First-principles data

## BiSbO4 (bismuth antimonate) in Cmmm, +1.6% biaxial strain parallel to (001), zero out-of-plane strain
r2SCAN+SOC results
remark: doubtful
mean electron mass: 0.36 m_e

## NiAl in R-3m, -1.6% uniaxial strain along [1-100]
GGA-PBE results
density of states within about 0.2 eV of the Fermi level: 0.402 states/eV per atom
mean Fermi velocity: 6.275 10⁵ m/s

## Ru2NbTi in P4/mmm
r²SCAN results
remark: without LO-TO splitting
top optical phonon: 304 cm-1

## Pd6LiNa in C2/m, biaxially strained by -2% in the (001) plane
r²SCAN results
volume: 15 Å³/atom

## Mn2OTe in R-3m
SCAN results
largest spin moment on one atom: 4.096 μB

## Ga3Ag3S2Se4, free-standing 2D crystal
GGA-PBEsol results
energy of formation: -0.3 eV/atom

## ZrHfSrBaO6 in F-43m
GGA-PBE results
remark: doubtful
hole mass (harmonic mean over directions): 1.271 m_e

## AlGa3O6 in R3
HSE06@PBE results
calculated smallest direct gap: 4.823 eV
expt.: Al0.5Ga1.5O3 (alloy, monoclinic beta, C2/m): band gap 5.15 eV (film, XPS energy loss onset)

## Sr3HfZr2O9 in P4/mmm, +1% uniaxial strain along [001]
r²SCAN results
mean electron mass: 0.52 m_e

## GaAlSb2 in P3m1, -3% biaxial strain in the (11-20) plane
DFT-LDA results
volume: 27 Å³/atom

## TiTa2C3 in C2/m, under uniaxial strain of -3% in the [100] direction
GGA-PBE results
volume: 11 Å³/atom

## AlPS4 (aluminum thiophosphate) in I222, biaxially strained by +2.4% in the (001) plane
rev-vdW-DF2 results
energy relative to the unstrained cell: 4.854 meV/atom
mean in-plane stress, positive in tension: 1.383 GPa